Calculated properties

DFT-PBE gives rocksalt MgS [Fm-3m, #225] a static relative permittivity of 16.4. When MgS (Fm-3m) is measured, the static permittivity is 11 (rock salt). vdW-DF3-opt2 gives pyrite-type RuO₂ an elastic stiffness constant C33 of 484 GPa, an elastic stiffness constant C44 of 167 GPa and an elastic stiffness constant C66 of 167 GPa. In experiments on it, the C44 is 144 GPa (cubic Pa-3, Brillouin scattering). r2SCAN0 predicts that ferruccite (NaBF4) [Cmcm] has a formation energy from the elements of -3.27 eV/atom. As measured, it has a formation enthalpy of -1845 kJ/mol (298 K, Kubaschewski's thermochemical tables). r2SCAN0 gives pyrite-type MnTe₂ a calculated energy band gap of 1.76 eV. DFT-HSE06 gives H₃PO₄ [P2₁/c, #14] a length of lattice vector a of 5.927 Å, a unit-cell edge length b of 4.814 Å, a lattice parameter c of 12.470 Å and a β angle of 96.79 deg. r2SCAN+D4 predicts that Ag₂CrO₄ [Pnma, #62] has a length of lattice vector a of 9.979 Å, a unit-cell edge length b of 6.923 Å and a lattice parameter c of 5.458 Å. Experimentally, it has a = 10.065, b = 7.013, c = 5.538 Å (powder X-ray diffraction, on the paper's own axes). B3LYP gives Ca₄LaO(BO₃)₃ [Cm, #8] an elastic stiffness constant C33 of 156 GPa, an elastic stiffness constant C44 of 34.6 GPa and an elastic stiffness constant C66 of 43.3 GPa. DFT-HSE06 predicts that Bi2I4O13 [P212121] has a cell volume per atom of 16.2 Å³ per atom. Measurements on Bi2I4O13 (P212121) find a volume of 15.62 Å³/atom (163 K, diffraction). rev-vdW-DF2 predicts that K₂SO₄ [Pnma, #62] has a calculated energy band gap of 5.45 eV. DFT-HSE06 predicts that IrO2 [P42/mnm] has a total magnetic moment per atom of 0.32 Bohr magnetons per atom. DFT-PBEsol predicts that TmPO4 [I41/amd] has an orientation-averaged shear modulus G of 72.5 GPa, an orientation-averaged Young's modulus of 189 GPa, a ν_iso of 0.302, an elastic stiffness constant C11 of 296 GPa, an elastic stiffness constant C12 of 34.5 GPa and an elastic stiffness constant C13 of 104 GPa. In experiments on it, the Young's modulus is 162 GPa (polycrystal, 98% dense) and the Poisson's ratio is 0.303 (polycrystal, 98% dense). PET-OMATPES (a learned potential that was trained on r2SCAN), at its own relaxed structure and not DFT's gives CoP₃ skutterudite a cell volume per atom of 14.2 Å³ per atom. Experiment gives it a volume of 14.33 Å³/atom (diffraction). DFT-PBEsol predicts that RbBO₂ [R-3c, #167] has a calculated E_g (direct) of 4.01 eV. rVV10 gives B3 AlSb a calculated E_g (direct) of 1.06 eV. Measurements on it find a smallest direct gap of 2.22 eV (zincblende, 298 K, electroreflectance). DFT-HSE06 predicts that wurtzite GaN (remark: the highest polar mode's) has a zone-centre transverse optical phonon frequency of 558 cm-1. Experiment gives GaN (P63mc) a zone-centre TO phonon of 69.4 meV (wurtzite). PBE+U predicts that γ-tungsten oxide (W₁₈O₄₉) has a spin magnetic moment μ_S on the tungsten atom of 0.78 μ_B. vdW-DF2 predicts that Zn₂Mo₃O₈ [P6₃mc, #186] has a length of lattice vector a of 5.933 Å and a lattice parameter c of 10.172 Å. In experiments on Zn2Mo3O8 (P63mc), a = 5.773, c = 9.912 Å (18 K, diffraction). AM05 predicts that UN [Fm-3m, #225] has a spin magnetic moment μ_S on the uranium atom of 0.79 μ_B. Measurements on UN (Fm-3m) find an ordered moment of 0.75 μB (NaCl type, for U, 0 K, neutron diffraction). vdW-DF-cx predicts that Sr₃Cu₂Sc₂O₅S₂ [I4/mmm, #139] has a cell volume per atom of 15.1 Å³ per atom. As measured, it has a volume of 15.42 Å³/atom (diffraction). r2SCAN0 gives La₄FeSb₂S₁₀ [Pbcm, #57] (remark: in its own antiferromagnetic order) a total magnetic moment per atom of 0.00 Bohr magnetons per atom. AM05 gives B2 ScRh [Pm-3m, #221] a cell volume per atom of 16.1 Å³ per atom. As measured, it has a volume of 16.45 Å³/atom (diffraction). DFT-PBE predicts that 1T-TiSe₂ has an elastic stiffness constant C33 of 4.6 GPa, an elastic stiffness constant C44 of 2.1 GPa and an elastic stiffness constant C66 of 36.2 GPa. In the lab, it shows a C33 of 39 GPa, a C44 of 14.3 GPa and a C66 of 39 GPa (trigonal, single crystal, inelastic neutron scattering). DFT-r2SCAN predicts that KSb [P21/c] has a length of lattice vector a of 7.222 Å, a unit-cell edge length b of 6.984 Å, a lattice parameter c of 13.462 Å and a β angle of 115.05 deg. In the lab, it shows a = 7.156, b = 6.917, c = 13.355 Å (diffraction, on the paper's own axes). DFT-PBE predicts that cubic BAs [F-43m, #216] has an ω_max(Γ) with LO-TO splitting of 681 cm-1 and a LO phonon frequency at Γ of 681 cm-1. Experiment gives it a zone-centre LO phonon of 714 cm⁻¹ (zinc blende, Raman scattering). G0W0 from HSE06 predicts that iridarsenite (IrAs2) [P21/c] (on the r2SCAN structure) has a calculated energy band gap of 1.36 eV. In experiments on IrAs2 (P21/c), the optical gap is 1.0 eV (arsenopyrite type, powder, 298 K, approximate value, diffuse reflectance). PBEsol, at 300 K with vibrations, on the crystal relaxed again in that predicts that scheelite-type ZrGeO₄ has a cell volume per atom of 10.5 Å³ per atom. In experiments on it, the volume is 10.41 Å³/atom (diffraction). r2SCAN+D3 gives monoclinic Ga2S3 [Cc] a cell volume per atom of 21.4 Å³ per atom. Experimentally, it has a volume of 21.34 Å³/atom (294 K, diffraction). PBE0 predicts that ottemannite Sn2S3 [Pnma] has a formation energy from the elements of -0.44 eV/atom. In the lab, Sn2S3 (Pnma) shows a formation enthalpy of -263.6 kJ/mol (orthorhombic, 298 K). optB88-vdW predicts that InGaO₃ II has a length of lattice vector a of 3.354 Å and a lattice parameter c of 12.180 Å. When it is measured, a = 3.31, c = 12.039 Å (database record of J. Inorg. Nucl. Chem. 30). vdW-DF2 gives B3 BeTe a B_0 of 51 GPa. Experiment gives it a bulk modulus of 66.8 GPa. optB88-vdW predicts that clinopyroxene LiCrGe₂O₆ [P2₁/c, #14] has a calculated E_g (direct) of 1.85 eV. DFT-PBE gives CsSCN [Pnma, #62] (remark: from a calculation that gave no moduli) an elastic stiffness constant C11 of 16.0 GPa, an elastic stiffness constant C12 of 3.4 GPa, an elastic stiffness constant C13 of 9.6 GPa, an elastic stiffness constant C33 of 17.8 GPa, an elastic stiffness constant C44 of 0.2 GPa and an elastic stiffness constant C66 of 1.6 GPa.